Computed values

* β-BiI (C2/m): r2SCAN+rVV10 (remark: without LO-TO splitting) top zone-centre optical mode 132 cm^-1; vs experiment: highest zone-centre phonon = 115 cm⁻¹ (polarised Raman at room temperature)
* Cl2HfO (Immm, No. 71): r2SCAN+rVV10 (remark: without LO-TO splitting) top zone-centre optical mode 488 cm^-1
* F7In2K (Cmmm, No. 65): DFT (r2SCAN) (remark: without LO-TO splitting) top zone-centre optical mode 545 cm^-1
* Ba2GeO12Sr2Ti3 (Pn-3m, No. 224): DFT (r2SCAN) (remark: without LO-TO splitting) top zone-centre optical mode 793 cm^-1
* F3O3Rb3Te (R3, No. 146): DFT (r2SCAN) (remark: without LO-TO splitting) top zone-centre optical mode 779 cm^-1
* Ruddlesden–Popper Sr3Ti2O7 (I4/mmm): DFT (r2SCAN) (remark: without LO-TO splitting) top zone-centre optical mode 689 cm^-1
* Ga2MgTe4 (I-4, No. 82): r2SCAN+rVV10 (remark: without LO-TO splitting) top zone-centre optical mode 260 cm^-1
* Rb2SiP2 (Ibam): r2SCAN+rVV10 (remark: without LO-TO splitting) top zone-centre optical mode 483 cm^-1
* CsTlWO4 (P-1): DFT (r2SCAN) (remark: without LO-TO splitting) top zone-centre optical mode 925 cm^-1
* α-BaO8P2Sn: r2SCAN+rVV10 (remark: without LO-TO splitting) top zone-centre optical mode 1187 cm^-1
* AgNdO6Ti2 (Cmcm, No. 63): DFT (r2SCAN) (remark: without LO-TO splitting) top zone-centre optical mode 804 cm^-1
* AgBiK2 (Cmcm, No. 63): r2SCAN+rVV10 (remark: without LO-TO splitting) top zone-centre optical mode 171 cm^-1
* K2NbSbO6 (I4/mmm): DFT (r2SCAN) (remark: without LO-TO splitting) top zone-centre optical mode 862 cm^-1
* Ba2CeTiO6 (C2/m): DFT (r2SCAN) (remark: without LO-TO splitting) top zone-centre optical mode 754 cm^-1
* caesium auride oxide (Cs3AuO) (P6_3/mmc, No. 194): DFT (r2SCAN) (remark: without LO-TO splitting) top zone-centre optical mode 324 cm^-1
* Li3AlF6 (R-3): DFT-PBEsol (remark: without LO-TO splitting) top zone-centre optical mode 596 cm^-1
* KAlPo2 (I4/mcm): r2SCAN+rVV10 (remark: without LO-TO splitting) top zone-centre optical mode 310 cm^-1
* alpha-vanadia: DFT (r2SCAN) (remark: without LO-TO splitting) top zone-centre optical mode 1054 cm^-1; vs experiment: highest zone-centre phonon = 992 cm⁻¹ (Raman spectroscopy)
* As2LiMgY (P3m1, No. 156): hybrid DFT (HSE06) (remark: without LO-TO splitting) top zone-centre optical mode 359 cm^-1
* F2NaNbO2 (Pc, No. 7): r2SCAN+rVV10 (remark: without LO-TO splitting) top zone-centre optical mode 919 cm^-1
* Hg2InLiTe4 (I-42m, No. 121): DFT-PBEsol (remark: without LO-TO splitting) top zone-centre optical mode 321 cm^-1
* high-temperature monoclinic bismuth orthophosphate: r2SCAN+D4 (remark: without LO-TO splitting) top zone-centre optical mode 1070 cm^-1; vs experiment: BiPO4 (P21/c): highest zone-centre phonon = 1076 cm⁻¹ (FTIR of powder)
* α-silver aluminium oxide: hybrid DFT (HSE06) (remark: without LO-TO splitting) top zone-centre optical mode 716 cm^-1; vs experiment: highest zone-centre phonon = 711 cm⁻¹ (3-layer polytype, powder, Raman)
* lutetium sesquitelluride (Lu2Te3) (Fddd, No. 70): r2SCAN+rVV10 (remark: without LO-TO splitting) top zone-centre optical mode 161 cm^-1